Computed values

Zr2CdAl [P4/mmm]; HSE; mean atomic volume 20 A^3/atom
MnFe$_4$Co$_2$Pd [I4/mmm, #139]; HSE; D(E) averaged from about 0.2 eV below to about 0.2 eV above E$_F$ 0.337 states/eV per atom; near-E$_F$ spin polarization -29.84 %; maximum atom-resolved spin moment 3.475 μB
Sc$_2$InGaO$_6$ [R3, #146]; MACE-MPA-0 (machine-learned potential); formation energy per atom -2.7 eV/atom
Mg2SSe [P3m1]; r2SCANh; calculated E$_{gap}$ 4.1 eV
BaZnO$_2$ [P4/nmm, #129]; rigid-ion Morse (force field); mean atomic volume 15 A^3/atom [experiment: BaZnO2 (P3121): volume = 17.00 Å³/atom (diffraction)]
Ta$_2$Si [I4/mcm, #140]; r²SCAN; formation energy per atom -0.6 eV/atom [experiment: formation enthalpy = -127 kJ/mol (298 K)]
Ni$_5$In [Cmmm, #65], nonmagnetic calculation; GGA-PBEsol; mean atomic volume 12 A^3/atom
KCd$_2$InS$_4$ [I$\bar{4}$2m, #121]; r²SCAN (remark: doubtful: it relaxed to a cell whose proportions differ from the given one's by over 8%); compression modulus 33 GPa
zinc-blende MgSe, ε$_{biax}$ = -1.5% in the (001) plane; HSE06+BSE; median photon energy of the optical transitions 5.331 eV
CsBiH [C2/m, #12]; r²SCAN; mean atomic volume 37 A^3/atom
RbKNaAs [P63mc]; r²SCAN; calculated E$_{gap}$ 0.5 eV
SrRh$_6$Sn$_3$As [P$\bar{6}$m2, #187], sheared by +6.75% between the [11$\bar{2}$0] and [1$\bar{1}$00] axes; optB86b-vdW; D(E) averaged from about 0.4 eV below to about 0.4 eV above E$_F$ 0.464 states/eV per atom